Q: What does DFT (r2SCAN) give for WTiGe₂Si₂ [#38]?
A: The computed energy gap is 0.0 eV.

Task: estimate the HSE06@PBE result for MoWO₆ [#4] (uniaxial [100] strain of +0.75%) (remark: doubtful: the cells may differ in a second way, such as a distortion that only some of them made, so their differences needn't come from the stated change).
Answer: computed min. direct gap 3.045 eV

Q: What does DFT-PBEsol give for Pb2TiSnO6 [Pmm2]?
A: The a-axis length is 3.994 angstrom, the lattice parameter b is 7.932 angstrom, the c-axis lattice parameter is 4.138 angstrom, the mass density is 8.575 g/cm^3 and the mean NN distance is 2.047 angstrom.

Task: estimate the SevenNet-0 (machine-learned potential) result for Ir₂RhMo [#156].
Answer: C44 54.65 GPa, VRH Poisson's ratio 0.407, longitudinal sound velocity v_l (polycrystalline) 4.719 km s⁻¹, polycrystalline shear wave velocity 1.865 km s⁻¹ and Debye characteristic temperature from elastic data 256.4 K

Task: estimate the PET-OMAD-S (machine-learned potential) result for YAlN2 [P4/mmm] (at 3 GPa).
Answer: volume per atom 12 A^3/atom

Q: What does vdW-DF2 give for PbSiO₃ [#221]?
A: The incompressibility is 178 GPa.
In experiments on PbSiO3 (P2/c), the bulk modulus is 52 GPa (synchrotron X-ray diffraction in a diamond anvil cell with helium).

Task: estimate the DFT-PBEsol result for an ultrathin sheet of NbS₂ (-1.5% equibiaxial in-plane strain).
Answer: average DOS within approximately ±0.2 eV of the Fermi level 0.583 states/eV per atom, energy relative to the unstrained structure 6.016 meV per atom and avg. in-plane σ_2D (tension > 0) -1.899 N/m

Task: estimate the DFT (r2SCAN) result for B2NAs [P-4m2] (+0.5% biaxial strain in the (110) plane).
Answer: out-of-plane strain ε_⊥ for the (110) orientation -0.231 %

Task: estimate the DFT-PBEsol result for AlInZnO₄ [#74].
Answer: volume per atom 11 A^3/atom

Task: estimate the DFT-PBEsol result for Cu₄NbTi [#216].
Answer: mass density 8.252 g/cm^3, mean NN distance 2.549 angstrom, a-axis length 6.825 angstrom and mean bond length between the Cu site and its 6 nearest neighbours 2.413 angstrom

Task: estimate the DFT-PBE result for TiGeO₄ [#14] (in the unit cell of SnGeO₄).
Answer: lowest zone-centre optic mode frequency (negative when imaginary) -160.1 cm⁻¹, average high-frequency dielectric constant 6.750 and static refractive index n(0) averaged over directions 2.598

Task: estimate the DFT-PBE result for Cu₆B₂C₃O₃ [#25].
Answer: computed energy gap 0.0 eV

Task: estimate the DFT (r2SCAN) result for an ultrathin sheet of CdI₂.
Answer: mean NN distance 3.013 angstrom, thickness d from the bottommost to the topmost atom 3.438 angstrom, a-axis length 4.287 angstrom and mean bond length between the Cd site and its 6 nearest neighbours 3.013 angstrom

Task: estimate the DFT (r2SCAN) result for LaKSiS₄ [#11] (uniaxial [100] strain of -0.5%).
Answer: energy relative to the unstrained structure 0.106 meV per atom and tension-positive uniaxial stress -0.215 GPa

Task: estimate the PET-MAD-S 1.6+D3(BJ) (machine-learned potential) result for SiO₂ [#46] (under biaxial strain of -1.2% in the (001) plane).
Answer: volume per atom 17 A^3/atom
In experiments on unstrained SiO2 (P3121), the volume is 12.62 Å³/atom (diffraction).

Task: estimate the PBE+D3(BJ) result for trigonal Se [P3221] (at 4.5 GPa).
Answer: a-axis length 3.813 angstrom, c-axis lattice parameter 5.160 angstrom, mass density 6.056 g/cm^3, mean NN distance 2.468 angstrom, minimum first-shell coordination distance d_min of Se 2.468 angstrom and maximum first-shell bond length around selenium 2.468 angstrom
When Se (gray hexagonal, P3121) at ambient pressure is measured, a = 4.366, c = 4.954 Å. When Se (gray, hexagonal, P3121) at ambient pressure is measured, the density is 4.809 g/cm³.